1. Cd2MgWO6 (I4/m): DFT-PBE (remark: without LO-TO splitting) ω_max(Γ) 836 1/cm
2. SnSe2, isolated sheet, +2% in-plane biaxial strain: DFT-PBE (remark: without LO-TO splitting) ω_max(Γ) 240 1/cm
3. tetragonal Sr2MgWO6, (001)-plane biaxial strain: -3%: DFT-PBE (remark: without LO-TO splitting) ω_max(Γ) 841 1/cm [experiment: unstrained Sr2MgWO6 (I4/m): highest zone-centre phonon = 857 cm⁻¹ (powder, Raman)]
4. InGaAlSb3 (Imm2), -0.5% uniaxial strain along [001]: DFT-PBEsol (remark: without LO-TO splitting) ω_max(Γ) 314 1/cm
5. Cd2AsI (R3m): SevenNet-l3i5+D3(BJ) (machine-learned potential) (remark: without LO-TO splitting) ω_max(Γ) 200 1/cm
6. SnBiF (P-6m2): PET-MAD-S 1.6 (machine-learned potential) (remark: without LO-TO splitting) ω_max(Γ) 116 1/cm
7. MoS2, isolated sheet, +1% uniaxial strain along the shortest lattice vector: Stillinger-Weber (force field) (remark: without LO-TO splitting) ω_max(Γ) 506 1/cm
8. SnSi2Ge3 (I-4m2), +3% (001) biaxial strain, out-of-plane dimension fixed: PET-OMat-S (machine-learned potential) (remark: without LO-TO splitting) ω_max(Γ) 348 1/cm
9. ordered Sn0.5Ge0.5O2 (I-4m2), under uniaxial strain of +1.2% in the [001] direction: DFT-r2SCAN (remark: without LO-TO splitting) ω_max(Γ) 821 1/cm
10. Al2Cu (P-3m1), (11-20)-plane biaxial strain: +4.5%: PET-OMat-S (machine-learned potential) (remark: without LO-TO splitting) ω_max(Γ) 294 1/cm
11. Sr3BaHF7 (Amm2): SevenNet-0 (machine-learned potential) (remark: without LO-TO splitting) ω_max(Γ) 817 1/cm
12. wurtzite InSb, (0001)-plane biaxial strain: +2%: DFT-r2SCAN (remark: without LO-TO splitting) ω_max(Γ) 168 1/cm [experiment: unstrained InSb (zincblende, F-43m): highest zone-centre phonon = 179.6 cm⁻¹ (300 K, polarized micro-Raman)]
13. MoSe2, isolated sheet, uniaxial strain of +1.2% in the sheet plane, transverse to the shortest primitive vector: DFT (LDA) (remark: without LO-TO splitting) ω_max(Γ) 358 1/cm
14. In2GaAlO6 (P-6m2): SevenNet-l3i5 (machine-learned potential) (remark: without LO-TO splitting) ω_max(Γ) 678 1/cm
15. LiCuAl2 (Fm-3m): DFT-PBEsol (remark: without LO-TO splitting) ω_max(Γ) 430 1/cm
16. GeHfO3 (Amm2): MACE-MPA-0 (machine-learned potential) (remark: without LO-TO splitting) ω_max(Γ) 581 1/cm
17. PbSnSe2 (R-3m): DFT-PBE (remark: without LO-TO splitting) ω_max(Γ) 137 1/cm
18. NiCu2Al (F-43m), external pressure of 6 GPa: DFT-r2SCAN (remark: without LO-TO splitting) ω_max(Γ) 338 1/cm
19. rock-salt HfN (Fm-3m): PBE+rVV10L (remark: without LO-TO splitting) ω_max(Γ) 495 1/cm
20. MgPb2TeO6 (Fm-3m): PET-OMAD-S (machine-learned potential) (remark: without LO-TO splitting) ω_max(Γ) 749 1/cm [experiment: highest zone-centre phonon = 761 cm⁻¹ (powder, Raman)]
21. β-Zr2N2S, under uniaxial strain of -3% in the [1-100] direction: DFT-r2SCAN (remark: without LO-TO splitting) ω_max(Γ) 641 1/cm
22. SiGe (P-3m1), +2.4% biaxial strain in the (0001) plane: PET-OMat-S (machine-learned potential) (remark: without LO-TO splitting) ω_max(Γ) 458 1/cm [experiment: Si0.5Ge0.5 (diamond-type random alloy, Fd-3m): highest zone-centre phonon = 490 cm⁻¹ (film, 300 K, Raman scattering)]
23. PbBe4SSe4 (Imm2): DFT-PBEsol (remark: without LO-TO splitting) ω_max(Γ) 583 1/cm
24. cubic Ag2O: revPBE+D3(BJ) (remark: without LO-TO splitting) ω_max(Γ) 552 1/cm [experiment: highest zone-centre phonon = 540 cm⁻¹ (powder, 300 K, far-infrared absorption)]
25. Y3TlZnP4 (P-43m): DFT-PBE (remark: without LO-TO splitting) ω_max(Γ) 297 1/cm
26. Sr2HfTiO6 (Pmm2): DFT-PBE (remark: without LO-TO splitting) ω_max(Γ) 746 1/cm
27. ordered WS1.5Se0.5 (P3m1): PBE+D3(BJ) (remark: without LO-TO splitting) ω_max(Γ) 430 1/cm
28. 2H-Ge: rev-vdW-DF2 (remark: without LO-TO splitting) ω_max(Γ) 277 1/cm [experiment: highest zone-centre phonon = 299 cm⁻¹ (4-layer polytype, powder, Raman)]
29. CuAu-I ordered In0.5Ga0.5As (P-4m2): AM05 (remark: without LO-TO splitting) ω_max(Γ) 235 1/cm
30. B3PAs2 (Imm2), (100)-plane biaxial strain: +0.8%: PET-MAD-S 1.6 (machine-learned potential) (remark: without LO-TO splitting) ω_max(Γ) 741 1/cm
31. ordered AlTe0.5Se0.5 (R3m): PET-OMat-S+D3(BJ) (machine-learned potential) (remark: without LO-TO splitting) ω_max(Γ) 443 1/cm
32. NiW2 (Fm-3m): PET-OMat-S (machine-learned potential) (remark: without LO-TO splitting) ω_max(Γ) 199 1/cm